Compound, Symmetry, Case, Theory, Remark, Calculated energy gap [eV], lab value
NiO, Fm-3m, "(001) biaxial strain, ε = +2.4%", WC, not the ground state, 0.00, unstrained NiO (Fm-3m): band gap = 3.6 eV (direct)
WNbS4, C2/m, 3 GPa, GFN1-xTB (tight binding), -, 0.00, -
ordered AlP0.25As0.75, Amm2, "(001) biaxial strain, ε = +2.25%", GW (G0W0@PBEsol), -, 1.74, -
Zn3InScO6, R3m, -, SCAN, -, 1.42, -
ordered MgS0.5Te0.5, P3m1, -, RPBE, -, 1.66, -
AlB5N6, Amm2, -, LAK, -, 2.99, -
ordered Mg0.25Cd0.5Zn0.25S, I-4, -, GLLB-SC, -, 3.32, -
YLuAl2O6, P-3m1, uniaxial strain ε = +1.2% along [0001], SCAN, -, 4.22, -
ordered W0.25Mo0.75N, P-6m2, applied [11-20]–[1-100] shear of +2.25%, GGA-PBE, -, 0.00, -
Ba2Mn3As2O2, I-4m2, -, HSE, -, 0.00, -
BaSrZnO3, Imm2, 3 GPa, GGA-PBEsol, -, 0.87, -
SnC, Fm-3m, -, LDA+SOC, -, 0.00, -
beta-Ge3N4, P63/m, -, PBEsol0, -, 4.22, -
C54-TiSi2, -, +2% axial strain along [001] at fixed cross-section, GGA-PBEsol, -, 0.00, "unstrained TiSi2 (Fddd): band gap = 0 eV (a metal, no gap)"
SnBiSbSe4, -, sheet, HSE06@PBE, -, 0.69, -
MoSSe, P-3m1, -, GW (G0W0@PBE), -, 0.88, "MoSSe (Janus 1H monolayer, P3m1): optical gap = 1.75 eV (monolayer, 77 K, photoluminescence)"
ordered ZnPbAs1.5P0.5, R3m, -, r²SCAN, -, 0.00, -
WSSe, R3m, 2 GPa, GFN1-xTB (tight binding), -, 1.37, "WSSe (R3m): optical gap = 1.84 eV (film, 1 layer, photoluminescence band centre)"
Ru4GeSi3, R3, -, GGA-PBEsol, -, 0.19, -
beta-SnS, Cmcm, +2.4% axial strain along [001] at fixed cross-section, mBJ, -, 0.96, "unstrained SnS (orthorhombic (GeS-type, Pnma)): band gap = 1.16 eV (single crystal, 20 K, x-polarised optical absorption)"
Bi2SeTe2, -, sheet, HSEsol, -, 1.50, -
C11b WSi2, -, -, LAK, -, 0.00, "WSi2 (hexagonal, P6222): band gap = 0.4 eV (film, thermal gap from intrinsic region above 800 K, metastable phase, sheet resistivity vs temperature)"
ZrSnSe4, -, "sheet, +3% biaxial strain in its plane", PBE+rVV10L, -, 0.00, -
ordered Cs0.5Rb0.5Os2O6, I-4m2, "(001) biaxial strain, ε = -3%", r²SCAN, -, 0.00, -
In2NAs, R3m, uniaxial strain ε = +2% along [0001], r²SCAN, -, 0.00, -
Lu2PBi, R-3m, -, SCAN, -, 0.00, -
ordered CdSe0.2Te0.8, I-4, uniaxial strain ε = +1.5% along [110], LDA, -, 0.46, "unstrained CdSe0.2Te0.8 (alloy, F-43m): band gap = 1.43 eV (photoluminescence)"
SnSe2, -, two-dimensional (2D) nanosheet, WC, -, 0.73, -
SiZrO4, I-4m2, -, GGA-PBE, -, 3.31, SiZrO4 (I41/amd): band gap = 7.1 eV (estimate from synchrotron-excited luminescence spectra)
HfSnO4, Cmmm, +2% axial strain along [010] at fixed cross-section, GGA-PBEsol, -, 2.19, -
paraelectric LiNbO3, R-3c, 10 GPa, HSE06@PBE, -, 4.66, "LiNbO3 (trigonal, R3c) at ambient pressure: band gap = 4.0 eV"
Ba2ZrTiO6, Fm-3m, -, GGA-PBEsol, -, 2.34, "Ba2ZrTiO6 (alloy, Pm-3m): band gap = 3.3 eV (diffuse reflectance)"